Calculated properties

revPBE gives zero-dimensional perovskite Cs4PbBr6 (space group R-3c) a volume per atom of 50.0 Å^3/atom. Experiment gives Cs4PbBr6 (R-3c) a volume of 42.74 Å³/atom (293 K, diffraction).

revPBE gives MnP-type IrSi a unit-cell edge length a of 5.589 Å, a b-axis lattice constant of 3.284 Å and a c of 6.331 Å. Measurements on it find a = 5.546 Å (powder, on the paper's own axes).

HSE06, corrected for spin-orbit coupling gives the cesium cadmium gold sulfide CsCdAuS$_2$ (space group Cmme, no. 67) a theoretical minimum direct band gap of 3.28 eV.

revTPSS gives D022 TaAl$_3$ a unit-cell edge length a of 3.829 Å and a c of 8.496 Å. In the lab, it shows a = 3.851, c = 8.558 Å (D0_22).